Calculated properties

Task: estimate the r2SCAN+D4 result for LiAl(CN2)2 (I-42d).
Answer: formation energy from the elements -0.64 eV atom⁻¹

Q: What does PBEsol with the coupling to phonons give for ThNb2Si2C (P4/mmm)?
A: The electronic heat capacity coefficient γ_el is 10.70 mJ/(mol K²).

Q: What does r2SCAN, at 0 K, by one route give for Tl2ZnI4 (P21)?
A: The spontaneous polarisation is 7.4 μC cm⁻².

Task: estimate the r2SCAN, of the electrons alone, at long wavelengths result for cubic perovskite NaSbO3.
Answer: index of refraction 1.921 and n_max − n_min 0.000
Experiment gives NaSbO3 (R-3) a refractive index of 1.75 (powder, commercial grade, about 95% pure) and a size of the birefringence of 0.21 (at 589 nm, optically negative, rotary compensator).

Task: estimate the r2SCAN+rVV10 with independent particles and r2SCAN+rVV10's gap result for SbSeI (Pnma).
Answer: electronic contribution to the relative permittivity at the independent-particle level 11.39 and spread in the absorption edge across light polarizations 0.23 eV

Task: estimate the HSE06 hybrid DFT result for Li4TiGeO6 (C2/m).
Answer: calculated lowest direct bandgap 4.93 eV

Task: estimate the HSE06 hybrid DFT result for KBH4 (P63mc).
Answer: calculated lowest direct bandgap 7.44 eV

Task: estimate the DFT (PBEsol) result for ScAlCO (R-3m).
Answer: cell volume per atom 11.5 Å3/atom
When ScAlCO (R-3m) is measured, the volume is 11.55 Å³/atom (293 K, diffraction).

Task: estimate the r2SCAN+rVV10 result for InCl (Cmcm).
Answer: electron DOS mass 0.64 m_e, smallest principal value of the conduction-band effective mass tensor 0.34 m_e, maximum directional electron effective mass 0.41 m_e, CB to CB+1 separation ΔE at the CBM k-point 1.54 eV, valence-band DOS effective mass 0.72 m_e and lowest hole effective mass in any crystal direction 0.21 m_e

Task: estimate the r2SCAN meta-GGA result for Cs3LaI4Br2 (P-4).
Answer: cell volume per atom 47.5 Å3/atom

Task: estimate the r2SCAN meta-GGA result for ZrOSe (P4/nmm).
Answer: cell volume per atom 15.0 Å3/atom

Q: What does r2SCAN+rVV10 give for KMo3HTe3 (P63/m)?
A: The cell volume per atom is 23.1 Å3/atom.